DFT results

formula & symmetry & case & method & remark & bulk modulus B0 [GPa] & experiment \\
\hline
hcp hafnium & - & - & BEEF-vdW & - & 112 & bulk modulus = 109 GPa (300 K) \\
galaxite (manganese aluminate) & - & - & rVV10 & - & 180 & bulk modulus = 200 GPa (single crystal, Brillouin scattering) \\
orthorhombic chrome carbide & Pnma & - & PBE & - & 322 & bulk modulus = 319 GPa (polycrystal, ultrasonic interferometry) \\
monazite neodymium phosphate & - & - & r2SCAN+rVV10 & - & 132 & bulk modulus = 127 GPa (polycrystal) \\
strontianite (strontium carbonate) & - & - & r2SCAN+D4 & - & 67 & bulk modulus = 58 GPa (strontianite, diamond-anvil direct volume measurement) \\
iodargyrite (silver iodide) & - & - & OFR2 & - & 34 & bulk modulus = 24 GPa (B4, 295 K) \\
dimorphite (tetraarsenic trisulfide) & - & - & OFR2 & - & 11 & bulk modulus = 17 GPa (dimorphite, isothermal, static compression) \\
orthorhombic beryllium aluminate & Pnma & - & MS2 & - & 234 & bulk modulus = 242 GPa (olivine, single crystal, 300 K, isothermal, K' fixed at 4, natural sample, high-pressure X-ray diffraction) \\
RbCaF3 & Pm-3m & - & PBE & - & 47 & bulk modulus = 50 GPa (295 K, high-pressure neutron powder diffraction) \\
rock-salt barium oxide & Fm-3m & - & r2SCAN+D4 & - & 77 & bulk modulus = 72 GPa (powder) \\
hexagonal titanium silicon carbide & P6_3/mmc & - & rev-vdW-DF2 & - & 189 & bulk modulus = 190 GPa \\
monoclinic indium niobate & P2/c & with r2SCAN cell and atomic positions & AFQMC, under hydrostatic pressure & in a supercell of 12 atoms, carried to the infinite crystal by the RPA & 172 & bulk modulus = 179 GPa (powder, synchrotron X-ray diffraction under pressure) \\